{"compound": "orthorhombic Pd2InSb", "space_group": "Pmma", "method": "DFT-PBE", "volume [Å³ per atom]": 21}
{"compound": "Ge3Si7", "space_group": "R3m", "system": "+2% biaxial strain in the (0001) plane", "method": "Tersoff (force field)", "energy relative to the unstrained cell [meV/atom]": 10.39, "mean in-plane stress, positive in tension [GPa]": 3.887}
{"compound": "CaMnGeO4", "space_group": "Pnma", "method": "PBE+U", "volume [Å³ per atom]": 14}
{"compound": "Fe2AsI", "system": "sheet", "method": "rSCAN", "remark": "doubtful", "work function [eV]": 5.5}
{"compound": "SnSi7", "space_group": "P-4m2", "system": "on the lattice of GeSi7", "method": "DFT-PBEsol", "elastic constant C13 [GPa]": 78.24, "elastic constant C33 [GPa]": 145.7, "elastic constant C44 [GPa]": 58.59}
{"compound": "omega-Zr", "method": "MEAM (force field)", "elastic constant C44 [GPa]": 11.91, "Poisson's ratio (Hill average)": 0.370, "longitudinal speed of sound in a polycrystal [km/s]": 4.443, "transverse speed of sound in a polycrystal [km/s]": 2.015, "elastic Debye temperature [K]": 236.6, "expt.": "Poisson's ratio = 0.311 (ultrasonic velocities), longitudinal speed of sound = 4.996 km/s (polycrystal, ultrasonic interferometry at about 7-11 GPa), transverse speed of sound = 2.616 km/s (polycrystal, ultrasonic interferometry at about 7-11 GPa), Debye temperature = 306.1 K (polycrystal, from elastic constants, from ultrasonic speeds at about 7-11 GPa)"}
{"compound": "trigonal SnZr2CGe2", "space_group": "P3m1", "method": "r²SCAN+rVV10", "volume [Å³ per atom]": 22}
{"compound": "tetragonal Pb2HfSnO6", "space_group": "P4/mmm", "method": "DFT-PBE", "theoretical band gap [eV]": 2.5}
{"compound": "tetragonal Cu2YGaS4", "space_group": "I-4", "method": "SevenNet-l3i5 (machine-learned potential)", "remark": "without LO-TO splitting", "highest zone-center phonon [cm⁻¹]": 308}
{"compound": "tetragonal Fe5Co2Pt2Ni", "space_group": "P4/mmm", "system": "+2% strain along the [110] axis, no transverse cell relaxation", "method": "DFT-PBEsol", "mean distance to the nearest neighbour [Å]": 2.483, "shortest distance from Ni to its first shell of neighbours [Å]": 2.489, "longest distance from Ni to its first shell of neighbours [Å]": 2.690}
{"compound": "rhombohedral ZnHfO3", "space_group": "R3c", "method": "DFT-PBEsol", "hole mass (harmonic mean over directions) [m_e]": 2.734}
{"compound": "bcc Fe", "space_group": "Im-3m", "method": "DFT-PBE", "magnetic moment [μB per atom]": 2.2, "expt.": "saturation moment per atom = 2.22 μB (bulk)"}
{"compound": "hexagonal MnAs", "space_group": "P63/mmc", "system": "wurtzite-type initial configuration", "method": "DFT (LDA)", "remark": "not the ground state", "volume [Å³ per atom]": 17, "expt.": "MnAs (Pnma): volume = 16.73 Å³/atom (diffraction)"}
{"compound": "Sn4GeSi3", "space_group": "Pm", "system": "-1% uniaxial strain along [010]", "method": "DFT-r2SCAN", "density of states within about 0.2 eV of the Fermi level [states/eV per atom]": 0.059}
{"compound": "tetragonal ordered Ba0.5Sr0.5TiO3", "space_group": "P4mm", "system": "uniaxially strained by -0.8% along [110]", "method": "DFT-PBEsol", "lattice constant a [Å]": 3.922, "lattice constant c [Å]": 7.964, "density [g/cm³]": 5.648, "mean distance to the nearest neighbour [Å]": 2.080, "shortest distance from Sr to its first shell of neighbours [Å]": 2.692, "longest distance from Sr to its first shell of neighbours [Å]": 2.806}
{"compound": "rhombohedral HfVCN", "space_group": "R3m", "method": "DFT-r2SCAN", "volume [Å³ per atom]": 10}
{"compound": "SrF2", "space_group": "Pnma", "method": "DFT-PBEsol", "hole mass (harmonic mean over directions) [m_e]": 2.130}
{"compound": "rhombohedral TaCo3", "space_group": "R-3m", "system": "uniaxially strained by +4.5% along [0001]", "method": "DFT-PBEsol", "density of states within about 0.4 eV of the Fermi level [states/eV per atom]": 1.211, "energy relative to the unstrained cell [meV/atom]": 31.24, "uniaxial stress, positive in tension [GPa]": 18.89}
{"compound": "monoclinic MgCdZn4O6", "space_group": "P2/m", "system": "under biaxial strain of +1.6% in the (001) plane", "method": "DFT-PBE", "theoretical smallest direct gap [eV]": 1.032}
{"compound": "tetragonal ReRh", "space_group": "P4/mmm", "method": "DFT-PBE", "volume [Å³ per atom]": 14}
{"compound": "tetragonal In6GaP5As2", "space_group": "I4mm", "system": "under biaxial strain of +2.4% in the (001) plane", "method": "WC", "remark": "doubtful: the average over energy may be far from the value at the Fermi level itself, and can even change the other way", "density of states within about 0.4 eV of the Fermi level [states/eV per atom]": 0.476}
{"compound": "tetragonal Fe3Co3Mg2C2", "space_group": "P4mm", "system": "in the Fe3Co3Zn2C2 lattice", "method": "DFT-PBEsol", "magnetic moment [μB per atom]": 0.5}
{"compound": "rhombohedral Y2ScAlO6", "space_group": "R-3", "method": "MACE-MPA-0 (machine-learned potential)", "formation energy [eV per atom]": -3.5}
{"compound": "WTe2", "system": "sheet", "method": "DFT-PBEsol", "theoretical smallest direct gap [eV]": 1.180}
{"compound": "delafossite CuInO2", "method": "DFT-PBE", "remark": "doubtful", "hole mass (harmonic mean over directions) [m_e]": 3.173}
{"compound": "cubic Ba2ZrPbO6", "space_group": "Fm-3m", "system": "under biaxial strain of +1.5% in the (111) plane", "method": "DFT-r2SCAN", "energy relative to the unstrained cell [meV/atom]": 5.264, "mean in-plane stress, positive in tension [GPa]": 3.895}
{"compound": "rhombohedral AlBiO3", "space_group": "R-3", "method": "DFT-HSE06", "theoretical smallest direct gap [eV]": 4.379}
{"compound": "orthorhombic FeP2", "space_group": "Pnnm", "system": "in the FeAs2 lattice", "method": "PET-OMat-S (machine-learned potential)", "lowest optical phonon at the zone centre (negative if imaginary) [cm⁻¹]": -110.3}
{"compound": "tetragonal PtNiCuAl", "space_group": "P4mm", "method": "MACE-MPA-0 (machine-learned potential)", "volume [Å³ per atom]": 13}
{"compound": "monoclinic YbYH2O4", "space_group": "Pm", "method": "MACE-MPA-0 (machine-learned potential)", "remark": "without LO-TO splitting", "highest zone-center phonon [cm⁻¹]": 3637}
{"compound": "Cu2InGaO4", "space_group": "P-3m1", "method": "PET-OMat-S (machine-learned potential)", "volume [Å³ per atom]": 13}
{"compound": "monoclinic GeSn2N4", "space_group": "P21/m", "method": "DFT-PBE", "volume [Å³ per atom]": 16}